Simulation summary

r²SCAN+D3(BJ)-ATM run on Mg2SnZn3S3Se3 (P31m), (10-10) surface plane, 6.0 Å slab (remark: doubtful: it includes the strain energy of another functional's geometry) finished: surface formation energy = 0.48 J/m^2
GGA-PBEsol run on TlAlPAs (P3m1), (11-20) surface plane, 8.2 Å slab finished: surface formation energy = 0.44 J/m^2
r²SCAN run on SnPtTe4 (Imma), (110) surface plane, 11.4 Å slab (remark: doubtful: it includes the strain energy of another functional's geometry) finished: surface formation energy = 0.33 J/m^2
r²SCAN run on Nb2CN (Imm2), neutral native carbon interstitial, 32-atom host supercell, chemical potentials taken from the elemental phases (remark: doubtful: it includes the strain energy of another functional's geometry) finished: defect formation enthalpy ΔHf = 1.47 eV
rSCAN run on epsilon-indium(II) selenide (P-6m2), free-standing 2D crystal, 2 monolayers finished: electron affinity = 4.51 eV [observed: InSe (layered, R3m): electron affinity = 4.45 eV (few layers)]
GGA-PBEsol run on Zr2W2C3 (R3m), neutral native carbon interstitial, 28 atoms/cell finished: density of states within about 0.4 eV of the Fermi energy = 0.352 states/eV per atom
GGA-PBE run on ordered Ge1.5Si1.5N4 (R3), neutral silicon vacancy, 28 atoms/cell finished: mean radial shift ⟨Δr⟩ of the defect's first neighbours (negative if inward) = 0.160 Å, max. displacement of host atoms = 0.295 Å
PBE+D3(BJ) run on InSbSTe2 (R3m), sheet, 1 layer finished: cleavage energy = 0.41 J/m^2
GGA-PBE run on CoCuAl2 (P4/mmm), (110) surface plane, 10.2 Å slab finished: workfunction = 4.69 eV
GGA-PBEsol run on IrAl, slab cut parallel to the (110) plane, thickness ~11 Å, Ga replacing the outermost Al atoms finished: density of states within about 0.2 eV of the Fermi energy = 0.323 states/eV per atom
LDA run on delta-molybdenum mononitride (P6_3mc), neutral oxygen at an interstitial site, 32 atoms/cell finished: density of states within about 0.4 eV of the Fermi energy = 0.443 states/eV per atom
PET-OMat-S (machine-learned potential) run on ordered Ga0.6Al0.4P (Cm), neutral aluminum vacancy (site 2 of 2), 30-atom host supercell, chemical potentials taken from the elemental phases finished: defect formation enthalpy ΔHf = 4.83 eV